DFT results

[GGA-PBEsol] Sb4SSe5 (C2/m): DOS within ~0.2 eV of E_F = 0.154 states/eV per atom
[HSE] hexagonal BNb2P (P6_3/mmc): computed E_g = 0.00 eV
[GGA-PBEsol] tetragonal AlSn2Y (I4/mmm), fixed MgYSn2 cell: lowest optical phonon frequency at Γ (imaginary shown as negative) = 73.14 cm^-1, basal-plane resistivity due to electron-phonon scattering at 300 K = 17.18 micro-ohm cm, phonon contribution to the c-axis resistivity at 300 K = 24.34 micro-ohm cm, dimensionless electron–phonon coupling λ_el-ph = 0.511, mean free path l_e of conduction electrons at 300 K = 7.900 nm
[GGA-PBEsol] TaAu3Zn2 (P4/mmm): K_0 = 162 GPa
[GGA-PBEsol] monoclinic Co2NiP6Si3 (C2), +1.2% equibiaxial strain in (010): volume = 16.5 Å³ per atom
[PET-MAD-S 1.6 (machine-learned potential)] rhombohedral CdHg3STe3 (R3m) (remark: without LO-TO splitting): highest optical phonon frequency at Γ = 231 cm^-1
[SCAN] hexagonal RuSi2W (P-6m2): enthalpy of formation = -0.22 eV per atom
[MS-PBEl] Rh2CuAl2 (P3m1): volume = 14.9 Å³ per atom
[r²SCAN] cubic SiTi3 (Pm-3m): enthalpy of formation = -0.45 eV per atom
[GGA-PBEsol] triclinic AlAsIn3N2P (P1), ε = -3% along [001], all other strain components zero (remark: without LO-TO splitting): highest optical phonon frequency at Γ = 683 cm^-1
[rVV10] monoclinic AgBS2 (C2/c), (001) plane strained biaxially by -3%, remaining dimensions unchanged (remark: without LO-TO splitting): highest optical phonon frequency at Γ = 793 cm^-1
[r2SCAN+rVV10] rhombohedral GaScSeTe2 (R-3m): enthalpy of formation = -0.89 eV per atom
[r²SCAN] cubic BaGa4O8Sr (F-43m) (remark: doubtful: the cell and its end members may not have kept one structure): ΔE_mix vs. Fd-3m SrGa2O4 and Fd-3m BaGa2O4 = 6.007 meV atom⁻¹
[GGA-PBEsol] LaY3Pd4O10 (Pm), -1.2% biaxial strain in the (001) plane: energy difference ΔE with respect to the unstrained lattice = 2.875 meV atom⁻¹, ⟨σ_∥⟩ (tension positive) = -3.089 GPa
[PET-MAD-S 1.6 (machine-learned potential)] rhombohedral Cl6GeNa2Sn (R3): K_0 = 7 GPa
[LDA] tetragonal InIrRhTi (I-4m2), +1% equibiaxial strain in (001): volume = 15.2 Å³ per atom
[LDA] trigonal C6HfTa4V (P-3m1): DOS within ~0.4 eV of E_F = 0.357 states/eV per atom
[LDA] monoclinic Cl2H4MgO2 (C2/m) (remark: doubtful: it includes the strain energy of another functional's geometry): enthalpy of formation = -1.60 eV per atom [measured: formation enthalpy = -1280 kJ/mol, or -1.474 eV/atom (298.15 K, solution calorimetry)]
[r²SCAN] hexagonal Ni3Sn (P6_3/mmc), under uniaxial strain of -1.2% in the [1-100] direction: lowest optical phonon frequency at Γ (imaginary shown as negative) = 103.5 cm^-1
[GGA-PBEsol] orthorhombic La2SSe3 (Imm2): K_0 = 48 GPa
[SG4] hexagonal Cu2Te (copper(I) telluride) (P6_3/mmc): volume = 18.6 Å³ per atom
[GGA-PBEsol] tetragonal HfN6Zr5 (P4/mmm): enthalpy of formation = -1.93 eV per atom
[SOGGA] InAl2NAs2 (Imm2): volume = 19.5 Å³ per atom
[PET-OMat-S (machine-learned potential)] hexagonal PtTe2Ti6 (P-62m): lowest optical phonon frequency at Γ (imaginary shown as negative) = 75.62 cm^-1